Simulation summary

At the rigid-ion Morse (force field) level, TiSi2O6 [C2] (+0.5% biaxial strain in the (100) plane) shows a volume of 14.5 Å³ per atom. At the r²SCAN+D3(BJ) level, SnSb2O4 [R-3m] (at 1 GPa) shows a volume of 15.4 Å³ per atom. At the MACE-MPA-0 (machine-learned potential) level, ordered ZnS$_{0.5}$Se$_{0.5}$ [P3m1] shows a volume of 22.0 Å³ per atom. According to GFN1-xTB (tight binding), ordered In$_{0.75}$Al$_{0.25}$N [Pm] has a volume of 16.1 Å³ per atom. At the AM05 level, ordered Sc$_{0.6}$Al$_{0.4}$N [R$\bar{3}$m] shows a volume of 10.0 Å³ per atom. At the PBE+D3(BJ) level, ordered Hf$_{0.5}$Ti$_{0.5}$Br$_{2.5}$Cl$_{1.5}$ [P1] (biaxially strained by -3% in the (001) plane) shows a volume of 28.1 Å³ per atom. At the PBE+U level, EuCoInSn3 [Cmmm] shows a volume of 26.5 Å³ per atom. At the r²SCAN+D3(BJ) level, ordered In$_{0.5}$Ga$_{0.5}$P$_{0.5}$As$_{0.5}$ [R3m] shows a volume of 24.0 Å³ per atom. According to MACE-MPA-0 (machine-learned potential), Y$_{2}$Sc$_{5}$N$_{7}$ (yttrium scandium nitride) [Immm] has a volume of 12.5 Å³ per atom. At the GGA-PBE level, In$_{2}$Ga$_{4}$As$_{5}$Sb [P3m1] (+1% uniaxial strain parallel to [11$\bar{2}$0]) shows a volume of 27.4 Å³ per atom. According to GGA-PBE, MgCl$_{2}$ (magnesium dichloride) [P4$_{2}$/mnm] has a volume of 22.4 Å³ per atom. Measurements on MgCl2 (P-3m1) find a volume of 22.68 Å³/atom (diffraction). According to PBE+D3(BJ), tetradymite-type Sb2SeTe2 [R-3m] has a volume of 29.7 Å³ per atom. In experiments on it, the volume is 30.32 Å³/atom (302 K, diffraction). At the SevenNet-l3i5 (machine-learned potential) level, Ca$_{2}$RuNbO$_{6}$ (calcium ruthenium niobium oxide) [P4/mmm] shows a volume of 12.8 Å³ per atom. At the GGA-PBE level, Ba2CrMnO6 [P-3m1] (-1% biaxial strain in the (0001) plane) shows a volume of 13.6 Å³ per atom. According to MS2, Li$_{2}$PtGa intermetallic [F$\bar{4}$3m] has a volume of 13.5 Å³ per atom. When it is measured, the volume is 13.97 Å³/atom (diffraction). At the GGA-PBE level, Cd$_{2}$Zn$_{4}$S$_{3}$Te$_{3}$ [Cm] (biaxially strained by +2% in the (001) plane) shows a volume of 27.0 Å³ per atom. At the MEAM (force field) level, MnCo$_{3}$ intermetallic [R$\bar{3}$m] (biaxially strained by -1% in the (0001) plane) shows a volume of 11.0 Å³ per atom. According to SevenNet-0 (machine-learned potential), ordered Mg$_{0.4}$Zn$_{0.6}$O [R$\bar{3}$m] has a volume of 10.0 Å³ per atom. According to vdW-DF-cx, In$_{4}$Ga$_{2}$P$_{3}$Sb$_{2}$As [Cm] has a volume of 27.6 Å³ per atom. At the PBE+U level, LiMnTiO4 [C2/c] shows a volume of 10.9 Å³ per atom. According to MACE-MPA-0 (machine-learned potential), ordered Al$_{0.75}$Ga$_{0.25}$As [P$\bar{4}$3m] has a volume of 23.5 Å³ per atom. According to PBE+D3(BJ), ordered HfS$_{0.5}$SeTe$_{0.5}$ [P3m1] (biaxially strained by +2.4% in the (0001) plane) has a volume of 25.4 Å³ per atom. At the rev-vdW-DF2 level, SnHg$_{3}$S$_{3}$Te [Pmm2] shows a volume of 24.3 Å³ per atom. At the PET-OMAD-S (machine-learned potential) level, Ti$_{2}$Mo$_{3}$Ni intermetallic [P3m1] shows a volume of 14.9 Å³ per atom.